First-principles data

Compound; Space group; Case; lab value; Method; Remark; Result
TaWS2Se2; P3m1, No. 156; -1.5% isotropic strain within the (0001) plane; -; r2SCAN+rVV10; -; out-of-plane strain normal to (0001) 0.552 %
ZnGaAlO4; R3m, No. 160; shear strain of +3.38% between the [11-20] and [1-100] directions; -; DFT-PBEsol; -; "E_strained − E_unstrained 1.803 meV per atom; shear stress 1.646 GPa"
In4Ga3As7; R3m, No. 160; -; -; HSE06+D4; -; theoretical Eg^dir 0.480 eV
PbSnSSe; P4/mmm, No. 123; +2% [110] uniaxial strain; -; DFT (LDA); -; mean ε_trans -0.169 %
In2Sb2Se3Te3; Imm2, No. 44; -3% [001] uniaxial strain; -; DFT-r2SCAN; -; "DOS near EF (about ±0.2 eV) 0.350 states/eV per atom; E_strained − E_unstrained 3.036 meV per atom; σ (uniaxial, tension positive) -1.153 GPa"
CuPt-ordered In2AsSb; -; -; InAs0.50Sb0.50 (alloy, zinc blende, F-43m): band gap 0.11 eV (film, 5 K, magneto-infrared transmission); PBE+rVV10L; -; theoretical energy band gap 0.00 eV
NaSnP; P63mc, No. 186; -; -; DFT-r2SCAN; without LO-TO splitting; top zone-centre optical mode 323 cm⁻¹
YScInN3; Imm2, No. 44; -; -; DFT-PBEsol; -; Debye temperature ΘD from the average sound velocity 579.2 K
Ga4B3P7; Cm, No. 8; +1.5% [001] uniaxial strain; -; DFT-PBE; -; "largest Ga–ligand distance in the first coordination shell 2.425 Å; mean ε_trans -0.226 %"
V2FeB2; Pmc21, No. 26; -; -; DFT-PBE; -; volume per atom 9.4 A^3/atom
Pb2SnNb3O9; P-3m1; -1.6% biaxial strain in the (0001) plane; -; DFT-PBEsol; -; volume per atom 13.1 A^3/atom
ThPtPb; P-62m; -; -; r2SCAN+rVV10; -; DOS near EF (about ±0.2 eV) 0.534 states/eV per atom
SnPt2S6; P-31m, No. 162; -1% isotropic strain within the (0001) plane; -; DFT (LDA); doubtful; average electron effective mass 0.73 mₑ
Pt2GeSi; Pmc21, No. 26; +1.5% [010] uniaxial strain; -; DFT-PBEsol; -; "DOS near EF (about ±0.4 eV) 0.268 states/eV per atom; E_strained − E_unstrained 1.705 meV per atom; σ (uniaxial, tension positive) 2.390 GPa"
In7P3Sb4; Imm2, No. 44; -; -; MACE-MPA-0 (machine-learned potential); -; "Voigt–Reuss–Hill shear modulus 19.54 GPa; VRH Young's modulus 51.75 GPa"
Pb4FeTaO8; Cmmm; -; -; DFT-r2SCAN; -; net magnetic moment μ 0.36 Bohr magnetons per atom
In2AlP2Sb; Imm2, No. 44; +1.5% isotropic strain within the (100) plane; -; PET-OMAD-S (machine-learned potential); -; volume per atom 26.9 A^3/atom
Sr6GeN2S; P4/mmm, No. 123; -; -; DFT-PBEsol; -; "ρ_calc 4.233 g cm⁻³; average nearest-neighbor distance 2.717 Å; length of lattice vector a 5.039 Å; c-axis length 10.17 Å; mean bond length between the Ge site and its 12 nearest neighbours 3.504 Å"
CuSbTe2O8; Pm, No. 6; in the CuSbSe2O8 lattice; -; DFT-HSE06; doubtful: the step to a band edge, which was taken from another method's bands, may not hold here; theoretical Eg^dir 1.001 eV
Sc2GaAlO6; R3, No. 146; -; -; SevenNet-0 (machine-learned potential); -; K0 197 GPa
Bi4NO4Br; C2/m, No. 12; -4.5% [010] uniaxial strain; -; PET-OMat-S+D3(BJ) (machine-learned potential); -; "E_strained − E_unstrained 14.25 meV per atom; σ (uniaxial, tension positive) -5.691 GPa"
SnCSi2O8; Cmmm, No. 65; -; -; DFT-PBE; -; average electron effective mass 0.33 mₑ
Ta2O5; Cmmm, No. 65; -1% isotropic strain within the (001) plane; -; mBJ; doubtful; average electron effective mass 0.53 mₑ
MnCd2S3; I-4m2, No. 119; -; -; DFT-PBEsol; -; average electron effective mass 0.25 mₑ